Within PET-OMat-S+D3(BJ) (machine-learned potential), ErSCl [Pmmn] is found to have an average volume per atom of 26 Å3/atom.
ZrTiFe2H2 [C2/m] was studied in r2SCAN (remark: doubtful: the cells may be in different spin or electronic states, so their differences needn't come from the stated change), where its average volume per atom equals 10 Å3/atom.
Within PBEsol, Mn2Ga5 [P4/mbm] is found to have an average volume per atom of 14 Å3/atom. Experimentally, Mn2Ga5 (P4/mbm) has a volume of 15.19 Å³/atom (293 K, diffraction).
Ti4NbVSi4 [P4/m] was studied in PBEsol, where its average volume per atom equals 15 Å3/atom.
Within PBEsol, MgCd2CuO4 [Cmmm] is found to have an average volume per atom of 12 Å3/atom.
Ti4MnRh3 [P4/mmm] was studied in r2SCAN, where its average volume per atom equals 14 Å3/atom.
Sr2IrIn2 [C2/m] was studied in r2SCAN, where its average volume per atom equals 29 Å3/atom.
ScNbSi [I4/mmm] was studied in SevenNet-0 (machine-learned potential), where its average volume per atom equals 19 Å3/atom.
SrCa2As2P [Amm2] was studied in PBEsol, where its average volume per atom equals 26 Å3/atom.
Within PBEsol, IrPt3Ni3 [R-3] is found to have an average volume per atom of 13 Å3/atom.
Within PBEsol, MgPd6Zn5 [Cmmm] is found to have an average volume per atom of 14 Å3/atom.
In3Ga5NAs7 [P1] was studied in PBEsol, where its average volume per atom equals 21 Å3/atom.
Ni5Pd3Cu4Sn4 [Pmmm] was studied in r2SCAN, where its average volume per atom equals 14 Å3/atom.
Within MACE-MPA-0 (machine-learned potential), FePt3 [P63/mmc] is found to have an average volume per atom of 15 Å3/atom. Measurements on FePt3 (Pm-3m) find a volume of 14.42 Å³/atom (diffraction).
Ag8Cu [P-1] was studied in PBEsol, where its average volume per atom equals 16 Å3/atom.
CrCo5 [C2/m] was studied in PBEsol (remark: doubtful), where its average volume per atom equals 10 Å3/atom.